Computed values

rhombohedral InSbO3 [R3m] (at 1.5 GPa) was studied in r2SCAN+rVV10, where its mean atomic volume equals 15.2 A^3/atom.

Experiment gives unstrained ZnO (P63mc) a volume of 11.90 Å³/atom (293 K, diffraction). Within r2SCAN meta-GGA, ZnO (-1% uniaxial strain along [1-100]) is found to have a mean atomic volume of 11.8 A^3/atom.

In experiments on ZrGeO4 (I41/a) at ambient pressure, the volume is 10.41 Å³/atom (diffraction). orthorhombic ZrGeO4 [Cmmm] (at 4 GPa) was studied in r2SCAN meta-GGA, where its mean atomic volume equals 11.0 A^3/atom.

trigonal PbZn2SeTe2 [P3m1] was studied in r2SCAN+rVV10, where its mean atomic volume equals 24.8 A^3/atom.

rhombohedral Cu3TaSe3Te [R3m] was studied in PET-OMAD-S+D3(BJ) (machine-learned potential), where its mean atomic volume equals 21.1 A^3/atom.

monoclinic Ca3FeCu2O6 [C2/m] was studied in PET-OMat-S (machine-learned potential), where its mean atomic volume equals 12.2 A^3/atom.

trigonal YAlN2 [P3m1] (-1.5% biaxial strain in the (10-10) plane) was studied in r2SCAN meta-GGA, where its mean atomic volume equals 14.0 A^3/atom.

Rb3Al2GaBi3H3 [R3] was studied in HSE06 hybrid DFT, where its mean atomic volume equals 28.3 A^3/atom.

tetragonal Hg2GeSiAs4 [I-4] was studied in PET-OMat-S (machine-learned potential), where its mean atomic volume equals 25.9 A^3/atom.

Within r2SCAN meta-GGA, Zn4SSeTe2 [P3m1] is found to have a mean atomic volume of 24.8 A^3/atom.

tetragonal HfRu4Zn2Ge [P4/mmm] was studied in rSCAN, where its mean atomic volume equals 14.2 A^3/atom.

Within HSEsol, trigonal In2B2NSb3 [P3m1] is found to have a mean atomic volume of 20.6 A^3/atom.